Calculated properties

ordered K2Sn0.25Si0.75O3 [Pm, #6] / LDA / electron effective mass: 0.53 m_0
TiFe2Ni3O8 [C2/m, #12] / CHGNet 0.3.0 (machine-learned potential) / cell volume per atom: 11.0 A^3/atom
InAl2As3 [Imm2, #44] / PBEsol+D3(BJ) (remark: doubtful: it includes the strain energy of another functional's geometry) / E_f: -0.26 eV/atom
(10-10)-oriented TiSiC2 surface [P6_3mc, #186], 5.6 Å thick film / PBE / calculated E_gap: 1.01 eV
(110)-oriented 3C-GaP surface, 17.3 Å thick film / PBE / conduction band minimum below the vacuum level: 4.16 eV; vs lab value: electron affinity = 3.74 eV ((110) face, photoemission ionisation energy less the band gap)
MnFeCo [I4mm, #107] / PBE / density of states within about 0.2 eV of the Fermi energy: 1.057 states/eV per atom / mean magnitude of the group velocity on the Fermi surface: 2.961 10⁵ m/s / spin polarization near the Fermi level: 40.42 % / largest local spin magnetic moment μ_spin: 2.521 μB
cubic SrTiO3 [Pm-3m, #221], Sn substitutional on Ti, substituted fraction x = 1/8 / LDA / lattice parameter a: 3.876 Å / mean distance between the dopant and its 6 nearest neighbours: 1.994 Å / per-atom volume change ΔV/V_0: 1.672 %
(100)-oriented rutile-type SiO2 surface, 8.5 Å thick film / PBE / ionisation energy: 8.64 eV; vs lab value: SiO2 (amorphous): ionisation energy = 9.4 eV
InGaAl4P6 [C222, #21], neutral vacant P site (next to 4 Al), calculated in a cell of 24 atoms / rSCAN / total spin magnetic moment of the cell: 1 μB / largest local spin magnetic moment μ_spin: 0.077 μB
Ag8O3F [P-3m1] / SevenNet-l3i5 (machine-learned potential) / elastic constant C44: 32.28 GPa / maximum zone-centre vibrational frequency of the computational cell: 315.1 cm^-1 / energy of mixing ΔE_mix (reference states: Ag2F and Ag2O, both in space group P-3m1): -13.60 meV per atom / VRH Poisson's ratio: 0.381 / polycrystalline longitudinal elastic wave velocity v_l: 4.029 km/s / shear sound speed (polycrystalline): 1.768 km/s
alpha-Pb3V2O8 / PBEsol / lattice parameter a: 9.355 Å / lattice constant b: 6.237 Å / cell length c: 7.438 Å; vs lab value: a = 9.348 Å (diffraction, on the paper's own axes)
Sn2CuAu [P-3m1, #164] / LDA / density of states within about 0.4 eV of the Fermi energy: 0.381 states/eV per atom
CrTaN2 [Cm] / PET-OMat-S (machine-learned potential) (remark: not the ground state) / E_f: -0.58 eV/atom
Fe2PCl [P4mm], sheet, 2 layers / PBE / magnetic moment: 1.10 μB per atom
PrNi2B2C [I4/mmm, #139] / SevenNet-l3i5 (machine-learned potential) / cell volume per atom: 11.5 A^3/atom
NiAs [Cm, #8], Si substitutional on As (site 2 of 2), substituted fraction x = 1/18 / PBEsol / density of states within about 0.4 eV of the Fermi energy: 0.491 states/eV per atom
B4 ZnO / PBE / lattice parameter a: 3.280 Å / cell length c: 5.294 Å / D_calc: 5.481 g/cm³ / mean distance to the closest neighbouring atom: 1.999 Å / shortest nearest-neighbor distance: 1.999 Å; vs lab value: a = 3.249, c = 5.205 Å (wurtzite, synthetic), density = 5.6 g/cm³ (zincite)
GeSi3C3Sn [P3m1] / LDA (remark: without LO-TO splitting) / ω_max(Γ): 821 cm^-1
CoPdNi4Si12 [Cmmm, #65] / PBEsol / density of states within about 0.4 eV of the Fermi energy: 0.231 states/eV per atom
ordered HfGe0.5Si1.5N4 [Cm, #8] / PET-MAD-S 1.6 (machine-learned potential) (remark: doubtful: the cell and its end members may not have kept one structure) / energy of mixing ΔE_mix (reference states: Ge3Si3N8 and Hf3Si3N8, both in space group Imm2): 80.17 meV per atom
Tl2O [R-3m] / PBEsol+D3(BJ) / calculated E_gap: 0.26 eV
BaCaRu2O6 [Fm-3m] / r2SCAN (remark: doubtful: the cell and its end members may not have kept one structure) / energy of mixing ΔE_mix (reference states: BaRuO3 and CaRuO3, both in space group Pm-3m): 16.30 meV per atom
(11-20)-oriented NiAl3 surface [R-3m, #166], 5.7 Å thick film / PBE / mean distance to the closest neighbouring atom: 2.479 Å / film thickness measured between the outermost atomic centers: 4.354 Å / shortest nearest-neighbor distance: 2.339 Å
(010)-oriented Al5InN6 surface [C2/m, #12], 13.3 Å thick film / PBEsol / surface formation energy: 3.38 J/m2